## Cr3Si-type triniobium aluminide
DFT (LDA) results
bulk modulus B: 182 GPa
expt.: bulk modulus 177 GPa (powder)

## C2 Ge1 V3 (space group P63/mmc, hexagonal)
DFT (r2SCAN) results
bulk modulus B: 201 GPa

## Zr6Ru7Al16 intermetallic (space group Fm-3m, cubic)
DFT (r2SCAN) results
bulk modulus B: 158 GPa

## Sc4 Se1 Te4 (space group C2/m, monoclinic)
r²SCAN+rVV10 results
bulk modulus B: 54 GPa

## titanium monoboride (space group Cmcm, orthorhombic)
DFT (r2SCAN) results
bulk modulus B: 215 GPa

## Co2Ir intermetallic (space group Cm, monoclinic)
DFT (r2SCAN) results
bulk modulus B: 261 GPa

## SiAsS (space group P-1)
r²SCAN+D4 results
bulk modulus B: 23 GPa

## Pt2HfIn intermetallic (space group Fm-3m, cubic)
DFT (r2SCAN) results
bulk modulus B: 185 GPa

## In1 Sb2 Se3 (space group P-3m1, trigonal)
r²SCAN+rVV10 results
bulk modulus B: 32 GPa

## magnesium zinc selenide (MgZn2Se3) (space group Cmc21, orthorhombic)
DFT (r2SCAN) results
bulk modulus B: 59 GPa

## iron oxide (Fe21O23) (space group P1, triclinic)
r²SCAN+U results
bulk modulus B: 161 GPa

## Y5Ag2Bi intermetallic (space group I4/mcm, tetragonal)
DFT (r2SCAN) results
bulk modulus B: 60 GPa

## zinc vanadium oxide (ZnV13O18) (space group P1, triclinic)
r²SCAN+U results
bulk modulus B: 138 GPa

## scandium selenide (ScSe2) (space group C2/m, monoclinic)
DFT (r2SCAN) results
bulk modulus B: 44 GPa

## hafnium titanium aluminum nitride (HfTi2AlN) (space group Cmcm, orthorhombic)
DFT (r2SCAN) results
bulk modulus B: 155 GPa

## Al9 B1 O19 Si2 (space group Cm, monoclinic)
DFT (r2SCAN) results
bulk modulus B: 173 GPa